Calculated properties

Bi8Se5Cl [R-3m], far pair by GAM (remark: doubtful: it includes the strain energy of another functional's geometry) → interaction energy of the pair (negative for attraction) 0.313 eV
Mg2YAg, (110)-oriented film, ~7 Å thick, outermost Mg replaced by Hg by HSE06 hybrid DFT → theoretical band gap 0.0 eV
Te3SeO8 [Pm] by r²SCAN+D3(BJ) → volume 15 Å³/atom [experimental value: Te3SeO8 (P-1): volume 14.64 Å³/atom (diffraction)]
BeCd3Te2Se2 [Cmm2] by r2SCAN meta-GGA → volume 29 Å³/atom
Na2Li2ZrO4 [No. 12] by GGA-PBEsol → volume 12 Å³/atom
Au3ZnSn3 [R-3], (11-20) surface, 7.9 Å film by GGA-PBEsol → work function 4.4 eV
CaTaIr [P4/nmm] by PET-MAD-S 1.6 (machine-learned potential) (remark: without LO-TO splitting) → highest zone-center phonon 207 cm-1
In2Ga4PAs5 [No. 156], neutral vacant Ga site (site 4 of 4), 36-atom simulation cell, with respect to the elemental phases by HSE06 hybrid DFT (remark: doubtful: it includes the strain energy of another functional's geometry) → formation energy 3.0 eV
Mg8Pt2Ni [C2/m] by r2SCAN meta-GGA → shortest distance between two atoms 2.612 Å
Sr2ZrAlO6 [No. 225], neutral antisite Zr on the Sr sublattice, 30-atom simulation cell, with respect to the elemental phases by r2SCAN meta-GGA → formation energy -4.0 eV
TaMo2S6, neutral vacant S site (next to 2 Mo and 1 Ta) in a sheet, 27-atom simulation cell, with respect to the elemental phases by SevenNet-l3i5 (machine-learned potential) → formation energy 2.2 eV
Nb3WSi2C6 [No. 156], neutral vacant C site (site 1 of 6), 36-atom supercell by HSE06 hybrid DFT → density of states within about 0.4 eV of the Fermi level 0.344 states/eV per atom